{"compound": "chalcopyrite CdGeP2", "space_group": "I-42d", "method": "HSE", "E_form [eV per atom]": -0.16, "experiment": "formation enthalpy = -97.2 kJ/mol, or -0.252 eV/atom"}
{"compound": "PmAu5", "space_group": "F-43m", "method": "r²SCAN", "E_form [eV per atom]": -0.51}
{"compound": "Cu16In7Al8SbSe16S16", "space_group": "P1", "method": "r2SCANh", "E_form [eV per atom]": -0.74}
{"compound": "hcp Y", "method": "r²SCAN", "E_form [eV per atom]": 0.00}
{"compound": "wolframite InTaO4", "space_group": "P2/c", "method": "r2SCAN+rVV10", "E_form [eV per atom]": -2.68}
{"compound": "V4AlSnC2", "space_group": "P-6m2", "method": "r²SCAN", "E_form [eV per atom]": -0.46}
{"compound": "CsTlSe", "space_group": "P4/nmm", "method": "r2SCAN+rVV10", "E_form [eV per atom]": -0.87}
{"compound": "In17CrMo3O36", "space_group": "P1", "method": "r²SCAN", "E_form [eV per atom]": -1.89}
{"compound": "bytízite (Cu3SbSe3)", "method": "r2SCANh", "E_form [eV per atom]": -0.24, "experiment": "formation enthalpy = -164 kJ/mol (at 298 K, by electromotive force measurements)"}
{"compound": "Fe2Mo3O12", "space_group": "Pbcn", "method": "r2SCAN+U", "E_form [eV per atom]": -1.85, "experiment": "Fe2Mo3O12 (P21/c): formation enthalpy = -702 kcal/mol (298 K)"}
{"compound": "ZrAuAl", "space_group": "Pnma", "method": "r²SCAN", "E_form [eV per atom]": -0.69}
{"compound": "La3In5O12", "space_group": "Ia-3d", "system": "non-spin-polarized", "method": "HSE", "E_form [eV per atom]": -2.33}
{"compound": "Pb4TiO6", "space_group": "Cc", "method": "r²SCAN", "E_form [eV per atom]": -1.74}
{"compound": "Nd4O4Se3", "space_group": "Amm2", "method": "r²SCAN", "E_form [eV per atom]": -3.02}
{"compound": "Ti5C3Se2", "space_group": "R-3m", "method": "r²SCAN", "E_form [eV per atom]": -1.17}
{"compound": "TaPt6Zn", "space_group": "P4/mmm", "method": "GGA-PBEsol", "E_form [eV per atom]": -0.62}